VCa₅O₆ (space group C2/m, No. 12), -2% uniaxial strain along [010] by r2SCAN (remark: not the ground state) => largest local magnetic moment (spin contribution) 2.399 μ_B, E(ε) − E(0) 3.363 meV atom⁻¹, uniaxial stress (+ tensile, − compressive) -4.163 GPa
Fe₂TlNaSe₄ (space group C2, No. 5), on the lattice of NaTlFe2S4 by PBE0 => largest local magnetic moment (spin contribution) 3.309 μ_B
cubic perovskite FeBaO₃, at 6 GPa by sX-LDA => largest local magnetic moment (spin contribution) 4.406 μ_B
NiO (space group Cmcm, No. 63) by HSE06 => largest local magnetic moment (spin contribution) 1.710 μ_B [measured: NiO (Fm-3m): ordered moment 2.2 μB (for Ni, 300 K, magnetic X-ray scattering)]
Ag2RuBr6 (space group R-3) by optB88-vdW => largest local magnetic moment (spin contribution) 1.034 μ_B
Ga₂MnS₄ (space group I-4, No. 82), -1.5% biaxial strain in the (001) plane by MGGAC => largest local magnetic moment (spin contribution) 4.450 μ_B
Nd₃SiN (space group Pm-3m, No. 221) by PBEsol => largest local magnetic moment (spin contribution) 3.166 μ_B, ν_VRH 0.252, longitudinal wave velocity of the polycrystalline aggregate 4.274 km s⁻¹, transverse acoustic velocity vT in polycrystalline form 2.462 km s⁻¹, Debye temperature from elastic constants 292.4 K
MnCd₂I₆ (space group P-31m, No. 162), on the lattice of Ca2MnI6 by r2SCAN+rVV10 => largest local magnetic moment (spin contribution) 4.671 μ_B
spinel Ni₂GeO₄ by PBEsol => largest local magnetic moment (spin contribution) 1.562 μ_B [measured: ordered moment 2.2 μB (cubic, for Ni, 4.2 K)]
MnCaSi₂O₆ (space group R-3, No. 148) by r2SCAN => largest local magnetic moment (spin contribution) 4.446 μ_B
NiIrSrBaO₆ (space group F-43m, No. 216) by r2SCAN => largest local magnetic moment (spin contribution) 1.771 μ_B
Mn₃Mg₃Se₄Te₂ (space group P3m1, No. 156) by HSE12 (remark: not the ground state) => largest local magnetic moment (spin contribution) 4.577 μ_B
Cs2PbMnBr6 (space group P-3m1) by r2SCANh => largest local magnetic moment (spin contribution) 4.562 μ_B
EuC₂ (space group I4/mmm, No. 139) by HISS => largest local magnetic moment (spin contribution) 6.828 μ_B
Sr2LaFeO6 (space group Fm-3m) by vdW-DF2 (remark: not the ground state) => largest local magnetic moment (spin contribution) 2.404 μ_B
VHfF₆ (space group Fm-3m, No. 225) by LDA => largest local magnetic moment (spin contribution) 2.587 μ_B
NiGa2S4 (space group C2/m) by r2SCANh => largest local magnetic moment (spin contribution) 1.526 μ_B
NaLi2MoF6 (space group R-3), +1.5% uniaxial strain along [0001] by PBEsol => largest local magnetic moment (spin contribution) 1.920 μ_B, E(ε) − E(0) 0.639 meV atom⁻¹, uniaxial stress (+ tensile, − compressive) 1.156 GPa
Zn₃MnTe₄ (space group P-42m, No. 111), +0.8% biaxial strain in the (110) plane by LDA => largest local magnetic moment (spin contribution) 4.664 μ_B
NaCrTiS4 (space group Cm), at 2.5 GPa by HSE06 => largest local magnetic moment (spin contribution) 2.896 μ_B
LiFeBa₂ (space group R3m, No. 160) by HSE06 (remark: not the ground state) => largest local magnetic moment (spin contribution) 3.509 μ_B
orthorhombic CuGeO₃, -1% uniaxial strain along [010] by rVV10 (remark: not the ground state) => largest local magnetic moment (spin contribution) 0.646 μ_B, E(ε) − E(0) 1.063 meV atom⁻¹, uniaxial stress (+ tensile, − compressive) -2.758 GPa
OsCsF₆ (space group R-3m, No. 166), on the lattice of FrOsF6 by MS-B86bl => largest local magnetic moment (spin contribution) 2.247 μ_B
MoV₂TiO₆ (space group R3, No. 146) by AM05 => largest local magnetic moment (spin contribution) 1.659 μ_B
V₂K₂Br₅Cl (space group Amm2, No. 38) by PBEsol (remark: not the ground state) => largest local magnetic moment (spin contribution) 2.514 μ_B
InGeCrF₆ (space group P3, No. 143), on the lattice of InSnCrF6 by LDA+U+SOC => largest local magnetic moment (spin contribution) 2.959 μ_B, magnitude of the largest atomic orbital magnetic moment 0.052 μ_B
FeInBr₆ (space group P-1, No. 2) by r2SCAN (remark: doubtful: the result may have an error that comes from the set-up or the analysis) => largest local magnetic moment (spin contribution) 3.937 μ_B
NiSiO₃ (space group R-3, No. 148), -2.25% uniaxial strain along [0001] by DD-RSH-CAM => largest local magnetic moment (spin contribution) 1.837 μ_B
Gd₂Si₂O₇ (space group C2/m, No. 12), +0.75% biaxial strain in the (100) plane by DD-RSH-CAM => largest local magnetic moment (spin contribution) 6.982 μ_B
ZnVCaF₆ (space group P312, No. 149), +3.6% biaxial strain in the (0001) plane by r2SCAN => largest local magnetic moment (spin contribution) 2.438 μ_B, E(ε) − E(0) 9.930 meV atom⁻¹, average in-plane stress (tensile positive) 3.423 GPa
NiScLiGe (space group F-43m, No. 216), on the lattice of LiScNiSi by WC => largest local magnetic moment (spin contribution) 0.000 μ_B
NiC2N2SeS (space group Cm) by HSE06 => largest local magnetic moment (spin contribution) 1.581 μ_B